{"formula": "IrRuSi2", "sg": "Pmn21", "xc": "PBEsol", "V/N [Å³/atom]": 13.5}
{"formula": "eta-AuSn4", "sg": "Ccce", "case": "+0.8% equibiaxial strain in (010)", "xc": "r2SCAN", "V/N [Å³/atom]": 25.7, "measured": "unstrained AuSn4 (Aea2): volume 24.84 Å³/atom (diffraction)"}
{"formula": "Sc4TiO8", "sg": "C2/m", "case": "+0.75% equibiaxial strain in (010)", "xc": "rigid-ion Morse (force field)", "remark": "doubtful: it relaxed to a cell whose proportions differ from the given one's by over 8%", "V/N [Å³/atom]": 13.4}
{"formula": "RbNa2YCl6", "sg": "R3", "xc": "PET-OMAD-S (machine-learned potential)", "V/N [Å³/atom]": 28.6}
{"formula": "ordered Si0.5Ge0.5", "sg": "P-3m1", "case": "+0.75% equibiaxial strain in (0001)", "xc": "HSE06", "V/N [Å³/atom]": 21.6}
{"formula": "Hf3Zr3AuSn", "sg": "R3", "xc": "HSE06", "V/N [Å³/atom]": 21.3}
{"formula": "VTiCN", "sg": "R3m", "case": "pressurized to 7.5 GPa", "xc": "SevenNet-l3i5 (machine-learned potential)", "V/N [Å³/atom]": 9.1}
{"formula": "LiZrIrSi", "sg": "F-43m", "xc": "WC", "V/N [Å³/atom]": 14.6}
{"formula": "Cs2FBr", "sg": "R-3m", "xc": "PBEsol", "V/N [Å³/atom]": 35.0}
{"formula": "α-SnS", "case": "+1.2% equibiaxial strain in (010)", "xc": "PBEsol", "remark": "doubtful: it relaxed to a cell whose proportions differ from the given one's by over 8%", "V/N [Å³/atom]": 23.8, "measured": "unstrained SnS (Pnma): volume 24.19 Å³/atom (diffraction)"}
{"formula": "CaMgSeS", "sg": "Amm2", "case": "under uniaxial strain of -3.6% in the [010] direction", "xc": "MACE-MPA-0 (machine-learned potential)", "V/N [Å³/atom]": 24.0}
{"formula": "MgRh2B2", "sg": "I4/mmm", "xc": "r2SCAN", "V/N [Å³/atom]": 11.6}